First-principles data

According to rVV10, MoNbS3Se (P3m1, no. 156) has an enthalpy of formation of -0.97 eV atom⁻¹.
At the DFT-LDA level, SbAlPAs (P-4m2) (remark: doubtful: it includes the strain energy of another functional's geometry) shows an enthalpy of formation of 0.07 eV atom⁻¹.
At the PET-OMAD-S (machine-learned potential) level, ordered Mg0.2Cd0.8S0.2Se0.8 (Imm2, no. 44) shows an enthalpy of formation of -0.72 eV atom⁻¹.
According to AM05, ordered Mg0.5Zn0.5S0.5Se0.25Te0.25 (Pm, no. 6) (remark: doubtful: it includes the strain energy of another functional's geometry) has an enthalpy of formation of -0.87 eV atom⁻¹.
According to r²SCAN, AuNbTi (P-3m1, no. 164) has an enthalpy of formation of -0.27 eV atom⁻¹.
At the MS1 level, CGe2Si5 (P3m1, no. 156) shows an enthalpy of formation of 0.32 eV atom⁻¹.
At the r2SCAN+SOC level, chalcopyrite CdP2Sn (I-42d, no. 122) shows an enthalpy of formation of -0.18 eV atom⁻¹. In the lab, it shows a formation enthalpy of -89.8 kJ/mol.
At the PBEsol+D3 level, B2NP (Pmn21, no. 31) shows an enthalpy of formation of -0.59 eV atom⁻¹.
At the vdW-DF2 level, HfPt (P21/m) shows an enthalpy of formation of -1.14 eV atom⁻¹. In experiments on HfPt (Cmcm), the formation enthalpy is -226 kJ/mol (experimental value quoted from Gachon et al.).
At the PET-OMAD-S (machine-learned potential) level, Al2InSrZn (Imm2, no. 44) shows an enthalpy of formation of -0.27 eV atom⁻¹.
At the GGA-PBEsol level, ordered Ba1.5Sr0.5Ag2S3 (Cm, no. 8) shows an enthalpy of formation of -1.27 eV atom⁻¹.
At the RPA@PBEsol level, tetragonal Pt2Si (remark: doubtful: it includes the strain energy of another functional's geometry) shows an enthalpy of formation of -0.68 eV atom⁻¹. Experimentally, it has a formation enthalpy of -213.4 kJ/mol.
According to GGA-PBEsol, ScInAl2N4 (C2/m) has an enthalpy of formation of -1.07 eV atom⁻¹.
According to PET-OMat-S (machine-learned potential), S5TeZn6 (Cm, no. 8) has an enthalpy of formation of -0.72 eV atom⁻¹.
At the r²SCAN level, BaHf2As2 (I4/mmm) shows an enthalpy of formation of -0.98 eV atom⁻¹.
According to GGA-PBEsol, Cl6Li2Os (R-3, no. 148) (remark: doubtful: it includes the strain energy of another functional's geometry) has an enthalpy of formation of -1.09 eV atom⁻¹.
According to GGA-PBEsol, IrMo3Ti4 (Pmmm, no. 47) has an enthalpy of formation of -0.34 eV atom⁻¹.
At the MACE-MPA-0 (machine-learned potential) level, CsErTe2 (R-3m, no. 166) (remark: not the ground state) shows an enthalpy of formation of -1.40 eV atom⁻¹.
At the DFT-LDA level, MgCd2S2Se (Imm2) shows an enthalpy of formation of -0.89 eV atom⁻¹.
At the r2SCAN+D3(BJ)-ATM level, Hf5Ta2 (I4/mmm, no. 139) shows an enthalpy of formation of 0.12 eV atom⁻¹.
According to r²SCAN, BaLiSr (I4mm, no. 107) has an enthalpy of formation of 0.02 eV atom⁻¹.
According to GGA-PBEsol, CaLa3 (P-6m2, no. 187) has an enthalpy of formation of 0.05 eV atom⁻¹.
According to PET-OMAD-S (machine-learned potential), AgCu3Pd2 (P4/mmm, no. 123) has an enthalpy of formation of -0.05 eV atom⁻¹.
According to vdW-DF2, Ba2ScAsS5O (I4mm) has an enthalpy of formation of -1.79 eV atom⁻¹.